Q: What does r2SCAN give for C$_6$H$_5$N$_3$ (P2$_1$/m)?
A: The formation energy is 0.13 eV per atom.

Task: estimate the r2SCAN+rVV10 result for HfZrO4 (P21).
Answer: calculated density 8.27 g/cm³, decomposition energy (negative if stable) 13 meV atom⁻¹ and cohesive energy 7.83 eV per atom

Task: estimate the HSE06 result for LiBeP (P4/nmm).
Answer: computed energy gap 1.77 eV

Q: What does r2SCAN give for Ti$_2$NbC$_2$ (R$\bar{3}$m)?
A: The formation energy is -0.78 eV per atom.

Q: What does PBEsol give for Ti$_2$W (P$\bar{3}$m1)?
A: The bulk modulus B$_0$ is 173 GPa.

Task: estimate the r2SCAN+rVV10 result for HfTe$_3$ (P2$_1$/m).
Answer: non-dispersion part of the exfoliation energy 6.6 meV/Å²

Task: estimate the HSE06 result for GaTa3O9 (C2/c).
Answer: computed energy gap 5.49 eV

Task: estimate the HSE06 result for Ba$_{24}$W$_6$TcSbO$_{48}$ (Fm$\bar{3}$m) (no spin).
Answer: computed energy gap 2.82 eV

Task: estimate the r2SCAN result for ZnBeGe$_2$N$_4$ (Pc).
Answer: calculated density 5.59 g/cm³, decomposition energy (negative if stable) 23 meV atom⁻¹ and cohesive energy 4.55 eV per atom

Q: What does r2SCAN give for La$_2$BiCuS$_5$ (Pnma)?
A: The formation energy is -1.59 eV per atom.

Q: What does r2SCAN give for Er$_5$P$_4$S (I4/m)?
A: The formation energy is -2.01 eV per atom.

Task: estimate the r2SCAN result for the Cu$_2$BeSnTe$_4$ (001) surface (I$\bar{4}$2m).
Answer: VBM depth below vacuum 4.71 eV

Q: What does r2SCAN give for Gd$_3$N$_2$S (P$\bar{3}$m1) (remark: the magnetic order is undecided)?
A: The net magnetic moment μ is 1.19 μB/atom.

Task: estimate the r2SCAN result for Nb$_5$Pt$_3$ (P6$_3$/mcm).
Answer: calculated density 12.47 g/cm³, decomposition energy (negative if stable) 142 meV atom⁻¹, cohesive energy 6.59 eV per atom and density of states at the Fermi level 0.84 per eV per atom

Q: What does r2SCAN+rVV10 give for the YSc$_2$O$_4$ (130) surface (Cmcm)?
A: The work function is 2.74 eV.

Task: estimate the r2SCAN result for Cu$_2$SBr (I$\bar{4}$2d).
Answer: calculated density 4.96 g/cm³, decomposition energy (negative if stable) 11 meV atom⁻¹, cohesive energy 3.36 eV per atom and density of states at the Fermi level 0.81 per eV per atom

Experiment gives GeSeS (β) a density of 3.6 g/cm³ (phase obtained by shock compression).
Q: What does r2SCAN+rVV10 give for GeSeS (P21/c)?
A: The calculated density is 3.95 g/cm³, the decomposition energy (negative if stable) is 7 meV atom⁻¹ and the cohesive energy is 3.62 eV per atom.

Task: estimate the RPBE result for the (100) surface of Ti5SiSb2 (I4/mcm) (remark: on (100), next to Ti).
Answer: RPBE energy barrier for H$_2$O dissociation from the molecularly adsorbed state 0.14 eV, RPBE transition-state energy for H$_2$O dissociation -0.568 eV and final-state energy E$_{FS}$ for H$_2$O dissociation (adjacent fragments, RPBE) -3.05 eV

Q: What does r2SCAN give for AlTi15N16 (Im-3m)?
A: The volume per atom is 9.4 Å3/atom.

When InSb (F-43m) is measured, the formation enthalpy is -31 kJ/mol (298 K, thermochemical tables).
Task: estimate the r2SCAN+rVV10 result for InSb.
Answer: formation energy -0.20 eV per atom

Task: estimate the TASK result for BaCuSeF (P4/nmm).
Answer: computed energy difference ΔE$_g$ between the smallest direct and fundamental band gaps in TASK 0.00 eV

Task: estimate the PBEsol+U+V result for Fe$_2$TiO$_5$ (Cmcm) (element: Fe).
Answer: average linear-response Hubbard U 6.25 eV, mean linear-response V (metal–ligand) 1.15 eV and fraction of d character at the top of the valence band in PBEsol+U+V 17 %

Q: What does r2SCAN+rVV10 give for ScInSe2 (R-3m)?
A: The volume per atom is 25.0 Å3/atom.

Q: What does G0W0 with spin-orbit coupling give for Mg$_2$CdZn$_2$Te$_5$ (C2)?
A: The computed energy gap is 2.68 eV.

Task: estimate the r2SCAN result for the (001) surface of SrIr2Ge2 (I4/mmm).
Answer: E$_{ads}$(H) from r2SCAN 0.00 eV

Q: What does r2SCAN give for Ca$_2$RhZn$_6$ (R$\bar{3}$m)?
A: The G is 32 GPa and the Young's modulus E is 84 GPa.

Q: What does r2SCAN+rVV10 give for Co$_2$B (I4/mcm)?
A: The formation energy is -0.20 eV per atom.

Q: What does r2SCAN give for Sc$_2$InSe$_4$ (Cmcm)?
A: The calculated density is 5.19 g/cm³, the decomposition energy (negative if stable) is 110 meV atom⁻¹, the cohesive energy is 4.43 eV per atom and the density of states at the Fermi level is 0.29 per eV per atom.

As measured, CuMn2O4 (Fd-3m) has a bulk modulus of 198 GPa.
Q: What does r2SCAN give for CuMn$_2$O$_4$ (Imma)?
A: The bulk modulus B$_0$ is 169 GPa.

Q: What does r2SCAN give for the (001) surface of V2SiO5 (I41/amd) (remark: may be polar)?
A: The E$_{surf}$ is 2.21 J m⁻².

Task: estimate the r2SCAN result for MgPtO3 (R3c).
Answer: bulk modulus B$_0$ 201 GPa

Q: What does r2SCAN give for the Ca$_2$Si$_5$N$_8$ (001) surface (Cc) (remark: may be polar)?
A: The E$_{surf}$ is 2.20 J m⁻².